Calculated properties

[SCAN] CsYHgSe3 (space group Cmcm): unit cell dimension a = 4.251 Å, lattice constant b = 16.078 Å, unit-cell edge length c = 11.069 Å; vs observed: a = 4.223, b = 15.839, c = 10.997 Å (153 K, diffraction, on the paper's own axes)
[optB86b-vdW] β-cobalt monoaluminide: C33 = 314 GPa, C44 = 145 GPa, C66 = 145 GPa
[r2SCANh] monoclinic CuF2 (space group P21/c): local spin moment on Cu = 0.80 Bohr magnetons; vs observed: ordered moment 0.75 μB (monoclinic distorted rutile, for Cu, neutron powder diffraction)
[BLYP] Na2ZnGe2S6 (space group Cc) (remark: it relaxed far from the starting structure): ΔE_f = -0.8 eV atom⁻¹
[r2SCAN+D3] Ni2HfGa (space group Fm-3m): ΔE_f = -0.6 eV atom⁻¹
[revPBE] zinc-blende CdTe (space group F-43m): isotropic shear modulus = 13.1 GPa, polycrystalline Young's modulus E = 34.4 GPa, Poisson's ratio of a randomly oriented polycrystal = 0.318, C11 = 42.3 GPa, C12 = 26.0 GPa, C13 = 26.0 GPa; vs observed: shear modulus 13.9 GPa (polycrystal), Young's modulus 37 GPa (zincblende), Poisson's ratio 0.4, C11 53.5 GPa (300 K), C12 36.5 GPa (zinc blende)
[B3LYP] zincblende magnesium monosulfide, structure from r2SCAN relaxation: calculated direct band gap = 4.99 eV
[RPBE] spinel zinc iron oxide (space group Fd-3m) (remark: the highest polar mode's): zone-centre transverse optical phonon frequency = 443 cm^-1
[DFT-LDA] T′-phase neodymium copper oxide (remark: 4f moments left out): magnetic moment per atom = 0.0 Bohr magnetons per atom
[HSE] beta-gallium mononitride: cell volume per atom = 11 A^3/atom; vs observed: GaN (P63mc): volume 11.52 Å³/atom (diffraction)
[optB86b-vdW] half-Heusler TiNiSb: calculated bandgap energy = 0.0 eV
[r2SCAN+D3] (NH4)6Sb4(SO4)3F12 (space group P3): ΔE_f = -1.3 eV atom⁻¹